Calculated properties

* Ga2MgSe4 (space group P-42m): DFT-r2SCAN formation energy per atom -0.92 eV per atom
* zincblende HgTe: MACE-MPA-0 (machine-learned potential) average volume per atom 37.1 Å^3/atom [experiment: volume = 34.01 Å³/atom (diffraction)]
* Lu2AsTe (space group R3m): DFT-PBEsol electron-phonon resistivity at 300 K 33.6 μΩ-cm
* SnO2 (space group Pnma): MACE-MPA-0+D3(BJ) (machine-learned potential) average volume per atom 13.2 Å^3/atom [experiment: SnO2 (P42/mnm): volume = 11.91 Å³/atom (diffraction)]
* ordered GaP0.2As0.8 (space group I-4m2): PET-MAD-S 1.6 (machine-learned potential) (remark: without LO-TO splitting) highest optical phonon frequency at Γ 349 cm-1
* alpha-RbN3: PET-MAD-S 1.6 (machine-learned potential) average volume per atom 18.7 Å^3/atom
* HfYSb (space group P4/nmm): r2SCAN+SOC average volume per atom 25.0 Å^3/atom
* ordered Hf0.5Ti0.5IrCuGa (space group P-4m2): SG4 formation energy per atom -0.54 eV per atom